At the PBEsol level, monoclinic Ag2Al2STe3 (C2) shows an E_f of -0.39 eV/atom. At the PET-OMat-S (machine-learned potential) level, orthorhombic Al3Ga2N4P (Imm2) shows an E_f of -0.83 eV/atom. According to PET-OMAD-S (machine-learned potential), orthorhombic Ca4NSbTe (Cmcm) has a B_0 of 47 GPa. According to MACE-MPA-0 (machine-learned potential), cubic Hf3TaN (Pm-3m) has an isotropic aggregate V_P of 4.306 km/s, a polycrystalline shear wave velocity of 2.120 km/s and an elastic Debye temperature θ_D of 273.5 K. According to PBEsol, CdMg3O4 (P-4m2) has a volume of 12.9 A^3/atom. At the HSE06 level, BaAgAl3 (I4mm) (on the lattice of BaAgGa3) shows a calculated band gap of 0.00 eV. At the r2SCAN level, BaCdO2 (P3121) shows a volume of 19.6 A^3/atom. In experiments on BaCdO2 (Pnma), the volume is 16.86 Å³/atom (diffraction). At the PET-OMat-S (machine-learned potential) level, Ti4Ni4In2BiSb (I-4) shows an E_f of -0.38 eV/atom. At the TPSS level, beta-SrCN2 (R-3m) (under 8 GPa) shows a calculated band gap of 3.86 eV. At the r2SCAN+D3(BJ) level, monoclinic BiAsSe (C2/m) (under 1 GPa) shows a lattice constant a of 5.704 angstrom, a unit cell dimension b of 5.639 angstrom, a lattice constant c of 10.00 angstrom, a mass per unit volume of 7.493 g/cc, an average nearest-neighbour interatomic distance of 2.680 angstrom and a shortest As–neighbor distance in the first coordination shell of 2.452 angstrom. According to r2SCAN+SOC, B2NP (R3m) has a volume of 8.8 A^3/atom. According to PBEsol, InGaPSb (Pmm2) (remark: without LO-TO splitting) has a highest Γ-point phonon frequency of 309 cm^-1. According to HSE06, Nb2CuAg3 (P-6m2) has an isotropic aggregate V_P of 4.881 km/s, a polycrystalline shear wave velocity of 2.657 km/s and an elastic Debye temperature θ_D of 347.7 K. According to HSE06, tetragonal MgCd2S2Se (I-4m2) (+0.8% (001) biaxial strain) has a calculated direct band gap of 2.406 eV. According to r2SCAN, Fr2AgBiBr6 (Fm-3m) has a hole eff. mass (directional harmonic avg.) of 0.401 mₑ and a highest phonon frequency at q = 0 for the cell used in the calculation of 171.2 cm^-1. At the PBEsol level, tetragonal RuPt (P4/mmm) shows a density of states N(E) averaged over approximately E_F ± 0.2 eV of 1.362 states/eV per atom and a mean carrier speed at the Fermi energy of 4.962 10⁵ m/s. At the M06-SX level, monoclinic Ba2SrMg2P4 (C2/m) shows a calculated band gap of 0.87 eV. At the LAK level, hexagonal Mo2CP (P63/mmc) shows a volume of 13.0 A^3/atom. At the PBEsol level, monoclinic Ca2Os2Ge2C (C2/m) (remark: doubtful: two programs disagree under PBEsol; without LO-TO splitting) shows a highest Γ-point phonon frequency of 946 cm^-1. At the PBEsol level, tetragonal HfZrV2Ge2 (I4mm) shows a B_0 of 163 GPa. According to r2SCAN, monoclinic Rh4AlGaSi4 (C2/m) has a volume of 14.5 A^3/atom. At the PBEsol level, tetragonal Fe3GaAl2 (P4/mmm) shows a density of states N(E) averaged over approximately E_F ± 0.2 eV of 1.086 states/eV per atom, a spin polarization near the Fermi level of -70.93 %, a G_H of 103.8 GPa, an E_VRH of 263.9 GPa, an elastic modulus C11 of 272.4 GPa and an elastic modulus C12 of 151.5 GPa. According to HSE06, monoclinic GeTiO4 (Cc) (-2% (100) biaxial strain) has a calculated band gap of 6.21 eV. At the PBEsol level, magnesite (MgCO3) (R-3c) (remark: without LO-TO splitting) shows a highest Γ-point phonon frequency of 1448 cm^-1. Measurements on it find a highest zone-centre phonon of 1446 cm⁻¹ (single crystal, Raman).